Q: What does PBEsol give for purple plague (Al$_{2}$Au)?
A: The average DOS within approximately ±0.2 eV of the Fermi level is 0.302 states/eV per atom and the average v$_{F}$ is 11.04 10⁵ m/s.

Q: What does PBEsol give for CoNiCu (Cm)?
A: The d$_{min}$(Co–first shell) is 2.394 Å and the longest center-to-vertex distance in the Co coordination polyhedron is 2.525 Å.

Task: estimate the PBE result for hexagonal Pt$_{2}$Cu$_{2}$InAl (P$\bar{6}$m2).
Answer: mass density 12.16 g cm⁻³, mean nearest-neighbor separation 2.564 Å, a 4.332 Å, cell parameter along the c axis 5.540 Å and mean radius of the first coordination shell around the platinum site 2.689 Å

Q: What does mBJ give for rhombohedral ScAlGa$_{2}$N$_{4}$ (R3m) (-0.8% biaxial strain in the (0001) plane)?
A: The computed E$_{g}$ (direct) is 2.886 eV.

Q: What does PBE+D3(BJ) give for trigonal Nb$_{4}$S$_{3}$Se$_{5}$ (P3m1) (-1.5% biaxial strain in the (0001) plane)?
A: The volume is 19.2 Å³/atom.

Task: estimate the PBEsol result for spinel Na$_{2}$WO$_{4}$.
Answer: formation enthalpy -2.17 eV/atom
Experiment gives Na2WO4 (Fd-3m) a formation enthalpy of -1543.9 kJ/mol.

Q: What does PET-OMat-S (machine-learned potential) give for fluorite-type CoSi$_{2}$ (Fm$\bar{3}$m) (-1.5% biaxial strain in the (001) plane) (remark: without LO-TO splitting)?
A: The top zone-centre optical mode is 344 cm^-1.

Task: estimate the PBEsol result for ordered In0.5Ga0.5AlO3 (Cm).
Answer: computed band gap 2.13 eV

Task: estimate the rigid-ion Morse (force field) result for Ba3ZrTi2O9 (Cmm2) (-0.8% biaxial strain in the (100) plane) (remark: doubtful).
Answer: energy difference ΔE with respect to the unstrained lattice 1.913 meV per atom and mean in-plane stress (negative in compression) -2.877 GPa

Q: What does LDA (VWN) give for hcp Pt?
A: The average DOS within approximately ±0.2 eV of the Fermi level is 1.753 states/eV per atom.

Task: estimate the PBE result for cubic perovskite CsHgF3 (Pm-3m) (+2.4% biaxial strain in the (001) plane, other dimensions held).
Answer: energy difference ΔE with respect to the unstrained lattice 7.743 meV per atom and mean in-plane stress (negative in compression) 2.286 GPa

Task: estimate the MACE-MPA-0 (machine-learned potential) result for tetragonal In$_{2}$GaSb$_{3}$ (I$\bar{4}$m2).
Answer: G$_{Hill}$ 19.83 GPa, VRH Young's modulus 51.66 GPa, elastic stiffness c11 76.17 GPa, elastic stiffness c12 17.97 GPa, elastic stiffness c13 36.15 GPa and elastic stiffness c33 60.37 GPa

Task: estimate the PBEsol result for HfTe2 (Fd-3m) (remark: without LO-TO splitting).
Answer: top zone-centre optical mode 170 cm^-1

Task: estimate the PBE+D3(BJ) result for tetragonal In$_{2}$AsN (P$\bar{4}$m2) (-1% biaxial strain in the (001) plane).
Answer: average v$_{F}$ 2.945 10⁵ m/s

Q: What does PET-OMat-S (machine-learned potential) give for CsCl-type MgAu (+3% biaxial strain in the (111) plane)?
A: The frequency of the lowest Γ-point optical mode (negative values denote imaginary frequencies) is 152.6 cm^-1.

Task: estimate the AM05 result for wurtzite InAs (P63mc).
Answer: volume 28.9 Å³/atom
Experimentally, InAs (F-43m) has a volume of 27.79 Å³/atom (diffraction).